formula	symmetry	system	theory	result	experimental value
CuMg3O4	Pm-3m	-1% biaxial strain in the (001) plane	r2SCAN	mean atomic volume 9.1 Å³/atom	-
Bi2Te2Se	-	sheet	LDA	conduction band minimum below the vacuum level 4.76 eV	-
Be	P4_2/mnm	-	r2SCAN	density of states within about 0.2 eV of the Fermi energy 0.085 states/eV per atom; total energy with respect to the body-centered cubic phase -46.74 meV per atom	-
nantokite (ClCu)	-	-	revTPSS	Hill-averaged Poisson ratio 0.454; longitudinal sound speed in the polycrystalline material 3.844 km s⁻¹; aggregate shear-wave velocity V_S 1.115 km s⁻¹; θ_D from elastic constants 141.2 K	Poisson's ratio 0.396 (zincblende, Hill average from single-crystal stiffnesses, ultrasonic pulse), longitudinal speed of sound 3.512 km/s (zincblende, Hill average from single-crystal stiffnesses, ultrasonic pulse), transverse speed of sound 1.456 km/s (zincblende, Hill average from single-crystal stiffnesses, ultrasonic pulse), Debye temperature 180 K (from elastic constants, from measured elastic constants with the piezoelectric term)
CuAu-ordered GaInSb2	-	-0.5% biaxial strain in the (001) plane	LDA	mean atomic volume 30.2 Å³/atom	-
AlP3Y2	P-6m2	-	PBEsol	E_f -1.03 eV per atom	-
CrSe2V	C2/m	-1% biaxial strain in the (001) plane	PBE	net spin moment 0.00 Bohr magnetons per atom	-
N2OSi2	Cmc2_1	-0.5% biaxial strain in the (001) plane	PBE	longest Si bond length in the first coordination shell 1.739 angstrom; relative change in the (001) interplanar spacing 0.128 %	-
Mo5W	P2/m	-1% uniaxial strain along [100]	PBE	density of states within about 0.2 eV of the Fermi energy 0.587 states/eV per atom	-
Hg3S2Te	P3m1	-	vdW-DF	mean atomic volume 32.3 Å³/atom	-
GeSi3	P2/m	+2.4% biaxial strain in the (001) plane	PET-MAD-S 1.6 (machine-learned potential)	minimum optical phonon frequency ω_min at the Γ point (imaginary modes negative) 89.94 1/cm	-
Mo2S8TaW	Imm2	+2.4% biaxial strain in the (010) plane	r2SCAN+D3(BJ)	density of states within about 0.4 eV of the Fermi energy 0.192 states/eV per atom; elastic strain energy 18.22 meV per atom; ⟨σ_∥⟩ (tension positive) 6.403 GPa	-
rock-salt BaS	Fm-3m	-	MACE-MPA-0+D3(BJ) (machine-learned potential)	incompressibility 46 GPa	bulk modulus 39.42 GPa (powder)
In3NPAs	Cm	-	PBE	d_min(P–first shell) 2.554 angstrom; longest P bond length in the first coordination shell 2.589 angstrom	-
NTi	Fm-3m	on the lattice of HfN	PET-MAD-S 1.6 (machine-learned potential)	Hill shear modulus 94.84 GPa; E_Hill 222.3 GPa; C11 202.3 GPa; C12 68.37 GPa; C44 119.7 GPa; Hill-averaged Poisson ratio 0.172	unstrained NTi (NaCl type, Fm-3m): Young's modulus 390 GPa; unstrained NTi (cubic, Fm-3m): shear modulus 192 GPa, Poisson's ratio 0.19
AlInP2	P3m1	-	LDA	Hill shear modulus 38.46 GPa; E_Hill 98.96 GPa; C11 131.9 GPa; C12 54.43 GPa; C13 40.92 GPa	-
orthorhombic BiNbO4	-	-	PBEsol	longest Bi bond length in the first coordination shell 2.313 angstrom	-
Fe2CoNi	P4/mmm	-	WC	net spin moment 1.98 Bohr magnetons per atom	-
Cd2PtZn	P4/mmm	+1% uniaxial strain along [001]	PBE	density of states within about 0.2 eV of the Fermi energy 0.341 states/eV per atom; average band velocity magnitude at E_F 9.746 10⁵ m/s	-
MoS4W	P-6m2	+2% uniaxial strain along [11-20]	LDA	m_h* (harmonic average over directions) 0.636 m0	-
Al3As2Sb	P3m1	-	PBEsol	C13 34.50 GPa; C33 126.9 GPa; C44 30.39 GPa; Hill-averaged Poisson ratio 0.271; Vickers hardness H_V from an empirical formula 5.256 GPa; longitudinal sound speed in the polycrystalline material 5.322 km s⁻¹	-
CaEuO6Ti2	P4/mmm	-	MACE-MPA-0 (machine-learned potential)	incompressibility 180 GPa	-
Y2ScInN4	C2/m	-1.2% uniaxial strain along [001]	LDA	mean atomic volume 12.7 Å³/atom	-
TiW	Pm-3m	+2.4% uniaxial strain along [111]	RPBE	density of states within about 0.2 eV of the Fermi energy 1.746 states/eV per atom; average band velocity magnitude at E_F 4.249 10⁵ m/s; elastic strain energy 4.443 meV per atom; uniaxial stress (+ tensile, − compressive) 3.602 GPa	-